Within BLYP, the Ti$_{\mathrm{Sb}}$ defect in a sheet of BiSbTe$_3$ (1-in-4 replacement) is found to have a net spin moment of the cell of 1 μB and a largest spin moment on one atom of 0.907 μB. A sheet of C2As2Te was studied in r2SCAN, where its work function equals 4.80 eV. CaFe2PAs in I4mm was studied in LDA, where its density of states within about 0.4 eV of the Fermi level equals 0.594 states/eV per atom. GeBi$_2$S$_2$Te$_2$ in R3m, no. 160 was studied in LDA, where its volume equals 26.8 Å³/atom. Within PBEsol, ordered Cs$_{0.5}$Rb$_{0.5}$CuO$_2$ (010) in Amm2, no. 38 (5.1 Å thick) (remark: doubtful) is found to have a calculated band gap of 0.89 eV. MgBi$_2$O$_6$ (100) in P4$_2$/mnm, no. 136 (4.9 Å thick) was studied in LDA, where its calculated band gap equals 0.76 eV. Experimentally, bulk MgBi2O6 (trirutile, P42/mnm) has a band gap of 1.61 eV. Sr$_2$NbTiO$_6$ in P4/mmm, no. 123 was studied in LDA, where its density of states within about 0.4 eV of the Fermi level equals 0.203 states/eV per atom. Within r2SCAN, the neutral V$_{\mathrm{Si}}$ defect (site 3 of 4) in silicon (Si) in P-1, no. 2 (pure-element reservoirs, 32-atom supercell) (remark: doubtful: it includes the strain energy of another functional's geometry) is found to have a formation energy of 3.09 eV. Within LDA, ilmenite sodium antimonate (11-20) (5.3 Å thick) (remark: doubtful: the cells may differ in a second way, such as a distortion that only some of them made, so their differences needn't come from the stated change) is found to have an electron affinity of 4.63 eV. The (11-20) surface of rhombohedral BiAlO3 in R3c (10.7 Å film) was studied in PBE0, where its ionization potential equals 6.91 eV. Al$_2$GaAs$_3$ (100) in I-4m2, no. 119 (10.0 Å thick) was studied in PBE, where its surface energy equals 0.67 J/m2. A nanosheet of 4H(b)-tantalum diselenide (number of layers: 2) was studied in rev-vdW-DF2, where its density of states within about 0.2 eV of the Fermi level equals 0.692 states/eV per atom. NbAl$_{12}$ (001) in Im-3, no. 204 (11.4 Å thick) was studied in LDA, where its work function equals 4.06 eV. Within RPBE, the neutral V$_{\mathrm{Te}}$ defect (6-fold site) in a sheet of antimony(III) telluride (Sb$_2$Te$_3$) (biaxial ε$_∥$ = -2%, cell size 45 atoms, Sb-rich chemical potentials) (remark: doubtful: it includes the strain energy of another functional's geometry) is found to have a formation energy of 1.10 eV. AlInGaB$_3$N$_3$P$_3$ in P3, no. 143 was studied in PBE+D3(BJ) (remark: doubtful: it includes the strain energy of another functional's geometry), where its energy of mixing from Al2GaB3N3P3 and In2GaB3N3P3 in the P31m structure equals -8.043 meV/atom. Within r2SCAN, GaAl$_5$As$_6$ (100) in C2/m, no. 12 (20.0 Å thick) is found to have a work function of 4.80 eV. IrCu2Al3 in Cmmm was studied in PET-OMat-S (machine-learned potential), where its formation energy equals -0.46 eV/atom. S substituting for P (next to 3 Mo, 1 Ta and 2 W) in TaWMo2P4 in Amm2 (8.33% S) was studied in MS2, where its density of states within about 0.4 eV of the Fermi level equals 0.453 states/eV per atom. Within PBEsol, the neutral V$_{\mathrm{Mg}}$ defect in Mg$_4$AlNbO$_8$ in I-4, no. 82 (supercell size: 28 atoms) is found to have a calculated widest gap near the Fermi level of 3.386 eV and a calculated gap between filled and empty levels of 0.167 eV. A sheet of As2SSe2 in Cm (2 layers) was studied in HSE06@PBE, where its calculated band gap equals 1.41 eV. As measured, bulk As2SSe2 (amorphous) has an optical gap of 1.62 eV (298 K, photon energy where absorption coefficient is about 8 cm-1, optical transmission). Within LDA, a (110)-oriented slab of AlRu (ca. 8 Å thick, outermost aluminum exchanged for zirconium) is found to have a mean distance to the nearest neighbour of 2.560 Å, a height between the outermost atoms of 6.718 Å and a distance from a replaced site to the nearest atom of the rest of the film of 2.570 Å. Within LDA, the Se$_{\mathrm{Cl}}$ defect in Ca$_2$H$_2$ClBr in P4mm, no. 99 (1-in-4 replacement) (remark: doubtful: the moment doesn't fit the electron count, so bands are partly filled on this k-mesh) is found to have a net spin moment of the cell of 0.795 μB and a largest spin moment on one atom of 0.354 μB. Within PBE, Cd5SeTe4 in Cm is found to have an electron effective mass of 0.06 m_e. Within r2SCAN, D019 WIr$_3$ (0001) in P6$_3$/mmc, no. 194 (8.8 Å thick) is found to have a density of states within about 0.2 eV of the Fermi level of 0.697 states/eV per atom. The P$_{\mathrm{O}}$ defect (next to 1 Mg and 3 Zn) in ordered Mg$_{0.25}$Zn$_{0.75}$O in Pmm2, no. 25 (1-in-16 replacement) was studied in HSE06@PBE (remark: doubtful), where its calculated widest gap near the Fermi level equals 1.046 eV. When Mg0.25Zn0.75O (alloy, wurtzite, P63mc) is measured, the band gap is 3.8 eV (film, 300 K, optical absorption). The (100) surface of ZrTiO4 in C2/m (12.2 Å film) was studied in PBEsol, where its electron affinity equals 3.82 eV. The Bi$_{\mathrm{Ni}}$ defect in MnNiF$_4$ in Cmmm, no. 65 (1-in-4 replacement) was studied in PBEsol, where its net spin moment of the cell equals 15 μB and its largest spin moment on one atom equals 4.096 μB. Within LDA, a (110) film of HfSnS4 (about 8 Å thick ({100} on the underlying cubic axes)) is found to have an ionization potential of 6.37 eV. ScZnSi in P-6m2 was studied in PBE, where its density of states within about 0.4 eV of the Fermi level equals 0.432 states/eV per atom. ordered Zn$_{0.25}$Cd$_{0.75}$P$_2$ in C222, no. 21 was studied in PBE+D3, where its energy of mixing from CdP2 and ZnP2 in the I4122 structure equals 4.769 meV/atom. A sheet of AuBr in P42/ncm (4 layers) was studied in PBE+D3, where its electron effective mass equals 0.73 m_e. Within PBEsol, Ga$_2$AlP$_2$As (11-20) in P3m1, no. 156 (7.8 Å thick) is found to have an electron affinity of 4.27 eV.